formula & theory & largest atomic moment [μB] & magnetisation [T] & lead of parallel spins over the best other order [meV per magnetic atom] & experiment \\
\hline
stannite copper manganese tin sulfide & r2SCAN & 4.16 & 0.00 & -11 & ordered moment 4.28 μB (for Mn, at 2 K, by neutron diffraction, on a single crystal), saturation moment per atom 0.5875 μB (in a saturating field, 1.4 K, vibrating-sample magnetometry) \\